{"formula": "CsTlTe2", "sg": "I-4m2, No. 119", "xc": "r²SCAN+rVV10", "static dielectric constant": 14.2}
{"formula": "ordered ZnSe0.5S1.5", "sg": "P21, No. 4", "xc": "r2SCAN", "static dielectric constant": 18.7}
{"formula": "TlSbO3", "sg": "P-31c, No. 163", "xc": "r2SCAN", "static dielectric constant": 9.6}
{"formula": "K2PbO3 (potassium plumbate)", "sg": "Cmc21, No. 36", "xc": "r2SCAN", "static dielectric constant": 8.5}
{"formula": "Tl2ThSnTe4", "sg": "P2/c, No. 13", "xc": "r²SCAN+rVV10", "static dielectric constant": 34.2}
{"formula": "VO(PO4) (vanadyl phosphate)", "sg": "Pnma, No. 62", "xc": "r2SCAN", "static dielectric constant": 9.3}
{"formula": "CsNi2Se3", "sg": "R-3m, No. 166", "xc": "r²SCAN+rVV10", "static dielectric constant": 14.4}
{"formula": "delafossite AgScO2", "sg": "R-3m, No. 166", "xc": "r2SCAN", "static dielectric constant": 12.2}
{"formula": "Na2H(OH)", "sg": "R3m, No. 160", "xc": "r2SCAN", "static dielectric constant": 6.2}
{"formula": "Na2BeCl4", "sg": "Pc", "xc": "r2SCAN", "static dielectric constant": 6.9}
{"formula": "KLiBeF4", "sg": "R3, No. 146", "xc": "r²SCAN+rVV10", "static dielectric constant": 5.2}
{"formula": "Rb2W4O13", "sg": "P1, No. 1", "xc": "r2SCAN", "static dielectric constant": 27.5}
{"formula": "alpha-Ga2O3", "sg": "R-3c", "experiment": "Ga2O3 (alpha, corundum, R-3c): static permittivity 18.01 (film, along c, 300 K, infrared ellipsometry with LST relation)", "xc": "r²SCAN+rVV10", "static dielectric constant": 13.8}
{"formula": "CaSbS2I", "sg": "C2/m, No. 12", "xc": "r²SCAN+rVV10", "static dielectric constant": 27.7}
{"formula": "V2O5 (vanadium pentoxide)", "sg": "Pna21, No. 33", "experiment": "V2O5 (Pmmn): static permittivity 14", "xc": "r2SCAN", "static dielectric constant": 31.3}
{"formula": "CaI3(SCN)", "sg": "P-1, No. 2", "xc": "r²SCAN+rVV10", "static dielectric constant": 12.6}
{"formula": "Ga3AsO6", "sg": "Pm, No. 6", "xc": "r²SCAN+D4", "static dielectric constant": 11.4}
{"formula": "Na2SiO3 (sodium metasilicate)", "sg": "Cmc21, No. 36", "xc": "r²SCAN+rVV10", "static dielectric constant": 5.0}
{"formula": "Mg3AlN3", "sg": "R3m, No. 160", "xc": "r2SCAN", "static dielectric constant": 10.1}
{"formula": "olivine-type Lu2ZnS4", "xc": "r2SCAN", "static dielectric constant": 13.1}
{"formula": "AgScS2", "sg": "Fd-3m, No. 227", "xc": "HSE06", "static dielectric constant": 29.8}
{"formula": "Cs3GaF6", "sg": "I4/m, No. 87", "xc": "r2SCAN", "static dielectric constant": 8.0}
{"formula": "La2O2Se (lanthanum oxyselenide)", "sg": "P-3m1, No. 164", "xc": "r2SCAN", "static dielectric constant": 16.1}
{"formula": "Rb2PdBr4 (rubidium tetrabromopalladate)", "sg": "P4/mmm, No. 123", "xc": "r²SCAN+rVV10", "static dielectric constant": 4.6}